Simulation summary

SrHfTeO₆ (P312, #149); r2SCAN meta-GGA; volume 14.8 Å³/atom
cesium trichlorochromate(II) (C2/c, #15); r2SCAN+U; volume 28.8 Å³/atom [lab value: CsCrCl3 (P63mc): volume = 28.38 Å³/atom (diffraction)]
CdTc₂O₄ (Fd-3m, #227); r2SCAN meta-GGA; volume 12.5 Å³/atom
Mn3Ni2PdAs3 (Amm2); r2SCAN meta-GGA; volume 14.5 Å³/atom